First-principles data

When a Ni atom occupying a Cu lattice site in theta-CuGa₂ (site fraction 1/8) is calculated with r²SCAN, the lattice constant a is 2.813 Å, the lattice constant c is 5.718 Å, the mean distance from the doped site to its 12 nearest neighbours is 2.624 Å and the change in volume per atom is -0.825 %.
We ran r²SCAN on ordered Sn₀.₂₅Ge₀.₅₆₂₅Si₀.₁₈₇₅ [P1, no. 1] and found that its lattice constant a is 4.122 Å, its lattice constant b is 7.155 Å and its lattice constant c is 14.17 Å.
We ran GGA-PBEsol on a Ce atom occupying a vanadium lattice site in D022 vanadium trialuminide [I4/mmm, no. 139] (site fraction 1/9) and found that its lattice constant a is 3.785 Å, its lattice constant c is 8.388 Å, its mean distance from the doped site to its 12 nearest neighbours is 2.867 Å and its change in volume per atom is 4.280 %.
When FeCo₈ [C2/m, no. 12] is calculated with GGA-PBEsol, the lattice constant a is 8.159 Å, the lattice constant b is 7.384 Å, the lattice constant c is 3.470 Å, the density is 9.251 g/cm³, the mean distance to the nearest neighbour is 2.430 Å and the mean distance from Fe to its 12 nearest neighbours is 2.477 Å.
We ran GGA-PBEsol on a Ni atom occupying an Al lattice site in cubic double perovskite strontium aluminum niobate (site fraction 1/4) and found that its lattice constant a is 7.767 Å, its mean distance from the doped site to its 6 nearest neighbours is 1.928 Å and its change in volume per atom is 0.067 %.
We ran r²SCAN on La₂Ni₄AgSb₃ [P4̄m2, no. 115] and found that its lattice constant a is 4.431 Å, its lattice constant c is 10.04 Å, its density is 8.303 g/cm³, its mean distance to the nearest neighbour is 2.672 Å and its mean distance from Ag to its 4 nearest neighbours is 2.543 Å.
When a S atom occupying an O lattice site (site 1 of 2) in CrO₂F₂ (chromyl fluoride) [P2₁/c, no. 14] (site fraction 1/16) is calculated with r²SCAN+rVV10 (remark: doubtful: a label or description may not fit the structure that was computed), the lattice constant a is 7.982 Å, the lattice constant b is 4.280 Å, the lattice constant c is 8.344 Å, the mean distance from the doped site to its nearest neighbour is 1.976 Å and the change in volume per atom is 3.788 %.
We ran GGA-PBEsol on TaTe₄ (tantalum tetratelluride) [C2/c, no. 15] and found that its lattice constant a is 9.204 Å, its lattice constant b is 9.221 Å and its lattice constant c is 6.776 Å.
When Zr₂MoSi₂ [P4/mbm, no. 127] is calculated with r²SCAN, the lattice constant a is 6.712 Å and the lattice constant c is 3.799 Å.
When a S atom occupying an O lattice site in Ni₂SiO₄ (nickel orthosilicate) [Fd3̄m, no. 227] (site fraction 1/16) is calculated with r²SCAN, the lattice constant a is 8.166 Å, the mean distance from the doped site to its nearest neighbour is 2.084 Å and the change in volume per atom is 4.670 %.
We ran r²SCAN on Al₄NPAs₂ [Pmm2, no. 25] and found that its lattice constant a is 3.743 Å, its lattice constant b is 7.580 Å and its lattice constant c is 5.214 Å.
We ran r²SCAN+D3(BJ) on a Ta atom occupying an In lattice site (site 2 of 2) in rhombohedral indium monoselenide (site fraction 1/14) and found that its lattice constant a is 4.020 Å, its lattice constant c is 25.16 Å, its mean distance from the doped site to its 4 nearest neighbours is 2.583 Å and its change in volume per atom is -0.684 %.
When a Ge atom occupying a Sb lattice site (5-fold site) in CuTi₂Sb₃ [P4̄m2, no. 115] (site fraction 1/12) is calculated with r²SCAN, the lattice constant a is 3.770 Å, the lattice constant c is 8.266 Å and the change in volume per atom is -0.860 %.
When AgInHfS₃ [Cmcm, no. 63] is calculated with GGA-PBEsol, the lattice constant a is 3.596 Å, the lattice constant b is 15.03 Å, the lattice constant c is 9.934 Å, the density is 6.153 g/cm³, the mean distance to the nearest neighbour is 2.504 Å and the shortest distance between two atoms is 2.433 Å.
When a Cd atom occupying an In lattice site (site 1 of 3) in ordered In₀.₆Ga₀.₄P [Cm, no. 8] (site fraction 1/9) is calculated with r²SCAN, the lattice constant a is 13.39 Å, the lattice constant b is 4.014 Å, the lattice constant c is 9.924 Å, the mean distance from the doped site to its 4 nearest neighbours is 2.540 Å and the change in volume per atom is -0.160 %.
When ordered AlP₀.₂As₀.₂Sb₀.₆ [R3m, no. 160] is calculated with r²SCAN, the lattice constant a is 4.199 Å and the lattice constant c is 51.54 Å.
When Cd₂Zn₅S₆Te [R3m, no. 160] is calculated with r²SCAN, the lattice constant a is 3.974 Å and the lattice constant c is 68.78 Å.
Experimentally, NdRu2Ge2 (I4/mmm) has a = 4.25, c = 9.979 Å (CeAl2Ga2 type). When NdRu₂Ge₂ [I4/mmm, no. 139] is calculated with r²SCAN, the lattice constant a is 4.278 Å, the lattice constant c is 10.00 Å, the density is 8.921 g/cm³, the mean distance to the nearest neighbour is 2.604 Å and the shortest distance between two atoms is 2.433 Å.
When a Li atom occupying a Ni lattice site (next to 2 Co, 2 Mn, 6 Ni and 2 Pd) in MnCoPd₃Ni₃ [P4mm, no. 99] (site fraction 1/12) is calculated with r²SCAN, the lattice constant a is 3.750 Å, the lattice constant c is 7.306 Å, the mean distance from the doped site to its 12 nearest neighbours is 2.594 Å and the change in volume per atom is 0.347 %.
We ran r²SCAN on InGa6Sb7 [P1] and found that its lattice constant a is 4.381 Å, its lattice constant b is 9.785 Å and its lattice constant c is 10.73 Å.
We ran HSE on a S atom occupying an O lattice site in FrHO [Cmc2₁, no. 36] (doped with 8.33% sulfur) and found that its lattice constant a is 4.577 Å, its lattice constant b is 12.07 Å, its lattice constant c is 4.740 Å, its mean distance from the doped site to its nearest neighbour is 2.189 Å and its change in volume per atom is 3.858 %.
When Pb substituting for Bi in IrBiSe [P213] (1 in 8) is calculated with r²SCAN, the lattice constant a is 6.343 Å, the mean distance from the doped site to its 4 nearest neighbours is 2.743 Å and the change in volume per atom is -0.072 %.
We ran r²SCAN on an Au atom occupying a Ru lattice site in ScHfRuNi [F4̄3m, no. 216] (site fraction 1/8) and found that its lattice constant a is 6.400 Å, its mean distance from the doped site to its 8 nearest neighbours is 2.832 Å and its change in volume per atom is 1.244 %.
When NaBaIrH₆ [F4̄3m, no. 216] is calculated with r²SCAN, the lattice constant a is 7.783 Å.
We ran GGA-PBEsol on Ru substituting for Co in Mn2CoPdNi4 [Pmmm] (1 in 4) and found that its lattice constant a is 3.571 Å, its lattice constant b is 3.602 Å, its lattice constant c is 7.098 Å, its mean distance from the doped site to its 12 nearest neighbours is 2.513 Å and its change in volume per atom is 0.775 %.
Experiment gives Sc2Si2O7 (C2/m) a = 6.505, b = 8.501, c = 4.68 Å (295 K, powder X-ray diffraction, on the paper's own axes). When thortveitite-type scandium disilicate is calculated with GGA-PBEsol, the lattice constant a is 6.479 Å, the lattice constant b is 8.488 Å and the lattice constant c is 4.695 Å.
When Y10In3Te3 [P-62m] is calculated with r²SCAN, the lattice constant a is 8.992 Å and the lattice constant c is 6.461 Å.
When Ba3ScNb2O9 [P-3m1] is calculated with r²SCAN, the lattice constant a is 5.818 Å and the lattice constant c is 7.128 Å.
We ran GGA-PBEsol on a thin film exposing the (111) face of TaRh₃ (around 11 Å in thickness) and found that its lattice constant a is 5.439 Å, its mean distance to the nearest neighbour is 2.634 Å and its height between the outermost atoms is 8.797 Å.
When an Ag atom occupying a Nb lattice site (site 2 of 2) in NbPt₃ [P2₁/m, no. 11] (site fraction 1/8) is calculated with r²SCAN, the lattice constant a is 4.898 Å, the lattice constant b is 5.586 Å, the lattice constant c is 9.322 Å, the mean distance from the doped site to its 12 nearest neighbours is 2.852 Å and the change in volume per atom is 0.117 %.
We ran GGA-PBEsol on MnCu₄Sn [Cm, no. 8] and found that its lattice constant a is 8.391 Å, its lattice constant b is 4.845 Å and its lattice constant c is 4.863 Å.
When a Si atom occupying a Ga lattice site in Be₂CuGaS₄ [I4̄2m, no. 121] (site fraction 1/4) is calculated with r²SCAN, the lattice constant a is 5.074 Å, the lattice constant c is 10.25 Å, the mean distance from the doped site to its 4 nearest neighbours is 2.307 Å and the change in volume per atom is 0.242 %.